Calculated properties

| crystal | symmetry | system | functional | remark | result | experiment |
|---|---|---|---|---|---|---|
| Co5InAl4 | P4/mmm | (110) surface, 8.0 Å film | HSE06 | - | work function φ 4.59 eV | - |
| copper aluminum germanide CuAlGe | #216 | - | HSE06 | - | near-Fermi-level density of states (DOS, window half-width ≈ 0.4 eV) 0.211 states/eV per atom | - |
| yttrium tantalum nitride YTaN₂ | #166 | (10-10) slab, 3.7 Å slab | N12 | doubtful: it includes the strain energy of another functional's geometry | surface energy γ 2.18 J/m² | - |
| Ca2MgZnBi4 | I-4m2 | neutral Ca vacancy, 32-atom cell | PBEsol | doubtful | near-Fermi-level density of states (DOS, window half-width ≈ 0.4 eV) 0.290 states/eV per atom | - |
| La2Pt4AlGe3 | P-4m2 | neutral Pt-on-Ge antisite (4-fold site), 30-atom cell, from the pure elements | HSE06 | doubtful: it includes the strain energy of another functional's geometry | energy of formation 0.92 eV | - |
| LiMgCl2Br | P21/m | (001) surface, 9.0 Å film | HSE06 | - | calculated E_g (direct) 5.868 eV | - |
| VGeSb | - | (100) film, about 7 Å thick (on the ordered crystal's own axes), with Ti for the outermost V | r2SCAN | - | near-Fermi-level density of states (DOS, window half-width ≈ 0.2 eV) 0.645 states/eV per atom | - |
| Sc₂Ge₃Te₆ | #8 | Se_Te defect (site 3 of 6), 1-in-18 replacement | r2SCAN+rVV10 | - | a-axis length 7.032 Å; unit cell dimension b 4.060 Å; cell length c 22.13 Å; mean distance between the dopant and its 3 nearest neighbours 2.637 Å; relative change in mean atomic volume -0.320 % | - |
| Si₂CGe | #26 | neutral Vac_Si defect (site 2 of 4), 32-atom supercell, elemental reference states | GAM | doubtful: it includes the strain energy of another functional's geometry | energy of formation 0.80 eV | - |
| Fe3C-type Pt₃Si | - | - | r2SCAN | - | cell volume per atom 14.8 Å^3/atom | - |
| CaZrCu2 | P4/mmm | Sc substituting for Zr, 1 in 8 | r2SCAN | - | a-axis length 3.375 Å; cell length c 6.880 Å; mean distance between the dopant and its 8 nearest neighbours 2.770 Å; relative change in mean atomic volume -0.105 % | - |
| MoRh4Pt4 | I4/mmm | (100) surface, 16.3 Å film | PBEsol | - | calculated band gap 0.00 eV | - |
| hafnium nitride Hf₅N₄ | #87 | (100) slab, 14.2 Å slab | HSE06 | doubtful: it includes the strain energy of another functional's geometry | surface energy γ 2.22 J/m² | - |
| Mo₆IrCu intermetallic | #200 | neutral Vac_Mo defect, 32-atom supercell, elemental reference states | r2SCAN | - | energy of formation 2.40 eV | - |
| stannite-type Ag₂ZnSnS₄ | - | Pt_Ag defect, 1-in-8 replacement | r2SCAN+rVV10 | doubtful: it includes the strain energy of another functional's geometry | substitution energy 1.47 eV | - |
| iron aluminum boride Fe₃Al₂B₂ | #65 | (100) slab, 5.8 Å slab | PBEsol+DMFT | - | largest persistent d-electron local moment in the paramagnet 2.497 μB; largest instantaneous d-shell moment m_inst 2.682 μB | - |
| (010)-oriented double perovskite MgLa₂IrO₆ surface | - | 8.4 Å slab | HSE06 | - | net spin moment 0.10 μB/atom | - |
| nickel indium carbide Ni₆In₂C | #123 | neutral Vac_Ni defect (13-fold site), 36-atom supercell | HSE06 | - | near-Fermi-level density of states (DOS, window half-width ≈ 0.4 eV) 0.413 states/eV per atom | - |
| FeAl intermetallic | #221 | - | PBEsol+DMFT | - | largest persistent d-electron local moment in the paramagnet 0.552 μB; largest instantaneous d-shell moment m_inst 1.719 μB | - |
| HfZrCo₂Ni₂In₂ | #115 | - | HSE06 | - | near-Fermi-level density of states (DOS, window half-width ≈ 0.4 eV) 0.147 states/eV per atom; DOS spin polarization near E_F 80.59 %; largest single-site spin moment (m_max) 1.794 μB; alloy formation enthalpy from the F-43m parent compounds HfCoNiIn and ZrCoNiIn 0.063 meV/atom | - |
| WSSe | #51 | two-dimensional crystal, N = 2 layers | TASK | - | calculated E_g (direct) 1.814 eV | WSSe (alloy, P63/mmc): optical gap = 1.77 eV (1 layer, micro-photoluminescence peak) |
| Ta₅VSn₂ intermetallic | #115 | Sb_Sn defect, 1-in-8 replacement | MS1 | - | near-Fermi-level density of states (DOS, window half-width ≈ 0.4 eV) 0.995 states/eV per atom | - |
| MoCo₈ intermetallic | #139 | neutral Mo_Co defect (next to 10 Co and 2 Mo), 27-atom supercell | r2SCAN | - | mean outward relaxation of the nearest neighbours around the defect 0.041 Å; max. displacement of host atoms 0.068 Å | - |
| K₂Hg₂SO₃Cl₄ | #11 | neutral S_Hg defect (next to 2 Cl), 24-atom supercell, elemental reference states | rev-vdW-DF2 | doubtful: it includes the strain energy of another functional's geometry | energy of formation 2.51 eV | - |